Computed values

crystal	symmetry	case	theory	remark	result	lab value
Cd5HgS6	Cm	+1.5% biaxial strain in the (001) plane, other dimensions held	GGA-PBEsol	-	calculated band-gap energy 0.59 eV	-
MoVS3Te	-	sheet, -1.2% biaxial strain in its plane	GGA-PBEsol	-	magnetic moment 0.00 μB/atom	-
BaCl2	Pnma	-	GGA-PBEsol	-	cell volume per atom 28.2 Å3/atom	volume = 29.24 Å³/atom (diffraction)
ordered Al$_{0.5}$In$_{0.5}$	R-3m, no. 166	-	PET-OMat-S (machine-learned potential)	doubtful: it relaxed to a cell whose proportions differ from the given one's by over 8%	enthalpy of formation 0.20 eV/atom	-
CrNbSe$_{2}$O$_{10}$	P4, no. 75	-	CHGNet 0.3.0 (machine-learned potential)	-	cell volume per atom 13.1 Å3/atom	-
AgIn$_{2}$N	P4/mmm, no. 123	-	GGA-PBEsol	-	crystal density 6.114 g cm⁻³; ⟨d$_{NN}$⟩ 2.240 Å; cell parameter a 4.775 Å; length of lattice vector c 4.186 Å; ⟨d⟩ from the In site to its 2 NNs 2.388 Å	-
NbMo3S8	Pmm2	+4.5% uniaxial strain along [001]	PBE+D3(BJ)	-	cell volume per atom 18.0 Å3/atom	-
MnCoNi6	Pmm2	+2% uniaxial strain along [010], other dimensions held	GGA-PBEsol	-	average DOS within approximately ±0.2 eV of the Fermi level 1.198 states/eV per atom; near-E$_{F}$ spin polarization -57.80 %; largest on-site spin moment 3.086 μB; energy difference ΔE with respect to the unstrained lattice 4.402 meV/atom; applied uniaxial stress (σ > 0 for tension) 6.362 GPa	-
CuSbC$_{2}$O$_{6}$	R-3, no. 148	external pressure of 1.5 GPa	GGA-PBEsol	-	cell volume per atom 10.9 Å3/atom	-
TiCoSi	P-62m	-	revPBE	-	average DOS within approximately ±0.2 eV of the Fermi level 0.750 states/eV per atom	-
CsCl-type KBr	-	external pressure of 4 GPa	GGA-PBEsol	-	cell parameter a 3.741 Å; crystal density 3.774 g cm⁻³; ⟨d$_{NN}$⟩ 3.240 Å; d$_{min}$(K–first shell) 3.240 Å; maximum first-shell bond length around potassium 3.240 Å; (V − V$_{0}$)/V$_{0}$ -13.90 %	KBr (NaCl type, Fm-3m) at ambient pressure: density = 2.75 g/cm³ (293 K, X-ray)
westerveldite (FeAs)	-	-	GGA-PBEsol	doubtful	average DOS within approximately ±0.2 eV of the Fermi level 0.339 states/eV per atom	-
Hf2ZrSiO8	Pm	-	r²SCAN	-	calculated band-gap energy 4.56 eV	-
ordered Sn$_{0.1}$Si$_{0.9}$	R3m, no. 160	+2.25% shear, axes [11-20] and [0001]	GFN1-xTB (tight binding)	-	energy difference ΔE with respect to the unstrained lattice 1.218 meV/atom; shear stress component 0.754 GPa	-
ordered Ta$_{0.5}$Nb$_{0.5}$N	P4/mmm, no. 123	-	GGA-PBEsol	-	⟨v$_{F}$⟩ 8.515 10⁵ m/s	-
ordered Mg$_{0.8}$Cd$_{0.2}$O	R-3m, no. 166	-	r²SCAN	doubtful: it includes the strain energy of another functional's geometry	enthalpy of formation -2.58 eV/atom	-